* tetragonal Ba₂Pt₃CuSn₄ (P4̄m2): r2SCAN meta-GGA volume 24.1 Å³ per atom
* rhombohedral In₂Ga₃As₂Sb₃ (R3m), biaxially strained by +1.6% in the (0001) plane, cell otherwise fixed: PET-OMAD-S+D3(BJ) (machine-learned potential) energy relative to the unstrained cell 5.347 meV/atom, mean in-plane stress, positive in tension 1.873 GPa
* rhombohedral Hf₃S₅Se (R3): GW (G0W0@r²SCAN) calculated smallest direct gap 2.586 eV [experiment: Hf3S5Se (alloy, P-3m1): band gap = 1.73 eV (300 K, optical absorption edge)]
* pilsenite (Bi₄Te₃): GFN1-xTB (tight binding) volume 31.4 Å³ per atom [experiment: volume = 34.22 Å³/atom (diffraction)]
* TiVN2 (R-3m): RPA@r²SCAN energy of formation -1.42 eV per atom
* rhombohedral HgIn₄Bi₄Te (R3m): DFT-LDA (remark: doubtful: it includes the strain energy of another functional's geometry) energy of formation 0.02 eV per atom
* monoclinic EuS₂ (P2₁/c): DFT (PBEsol) density of states within about 0.4 eV of the Fermi level 2.009 states/eV per atom, spin polarisation near the Fermi level 91.49 %, largest spin moment on one atom 6.259 μB
* C4H8N2O3 (P21), at 1 GPa: vdW-DF3-opt1 mean electron mass 2.73 electron masses